Computed values

- cubic potassium tantalate, +0.5% biaxial strain in the (110) plane: r2SCAN meta-GGA total energy per atom referenced to zero strain 0.709 meV per atom, avg. in-plane stress (+ = tension) 2.082 GPa
- BaSrMgGa2Bi4 [Cm]: r2SCAN meta-GGA density 7.251 g/cm3, mean NN distance 3.013 angstrom, lattice parameter a 17.04 angstrom, unit cell dimension b 4.944 angstrom, c-axis lattice parameter 7.162 angstrom, lattice angle β of the conventional cell 111.6 degrees
- Bi6S2Te7 [C2/m]: r²SCAN+D3(BJ) density 7.369 g/cm3, mean NN distance 2.961 angstrom, lattice parameter a 20.88 angstrom, unit cell dimension b 4.314 angstrom, c-axis lattice parameter 14.26 angstrom, lattice angle β of the conventional cell 129.1 degrees
- Cu4HF3 [Pm-3m]: MN12-L computed Eg^dir 0.298 eV
- MgCu2TiTe4 [I-42m]: GGA-PBEsol isotropic shear modulus μ (Hill approximation) 11.28 GPa, aggregate Young's modulus Y (VRH) 31.58 GPa, elastic tensor component C11 63.53 GPa, elastic tensor component C12 47.61 GPa, elastic tensor component C13 46.46 GPa
- fcc Ar [Fm-3m], at 2 GPa: rMGGAC computed band gap 10.72 eV [expt.: Ar (Fm-3m) at ambient pressure: band gap 14.2 eV (exciton series limit in absorption and reflection)]
- CuPt4Ni3 [I4/mmm]: r2SCAN meta-GGA bulk modulus K 228 GPa
- Ba2ZnUO6 [Fm-3m]: HSE06 hybrid DFT (remark: doubtful) hole effective mass (harmonic mean over directions) 1.181 m0
- pyrite-type SnO2 [Pa-3]: HSE06 hybrid DFT (remark: doubtful: it includes the strain energy of another functional's geometry) ΔHf -1.62 eV/atom [expt.: SnO2 (tetragonal, P42/mnm): formation enthalpy -580.7 kJ/mol (298 K)]
- PdV2S2Se4 [C2/m]: PBEsol+DMFT largest long-lived d-shell local moment in the paramagnetic state 0.110 μB, largest instantaneous d-shell magnetic moment 1.782 μB, quasiparticle mass enhancement 1/Z 1.134
- Nb3Mo2Cu [Cmmm]: r2SCAN meta-GGA volume 16.3 Å³/atom
- WTi2S4Se2 [P-6m2]: r²SCAN+D3(BJ) ΔHf -1.14 eV/atom
- K2NaYCl6 [R-3], +3% biaxial strain in the (0001) plane: LC-ωPBE computed band gap 11.86 eV
- FeSi-type chromium monogermanide, +1.5% uniaxial strain along [111], other dimensions held: r2SCAN meta-GGA density of states N(E) averaged over approximately EF ± 0.2 eV 0.500 states/eV per atom, spin polarization near the Fermi level -55.62 %, max. atomic spin moment ms 2.161 μB
- SrLa2SnO6 [R3], R3 order with 62% unlike pairs: HSE06 hybrid DFT (remark: doubtful: a label or description may not fit the structure that was computed) volume 15.8 Å³/atom
- Ti2Si2MoC5 [P3m1], P3m1 order with 12% unlike pairs: vdW-DF3-opt1 computed band gap 0.00 eV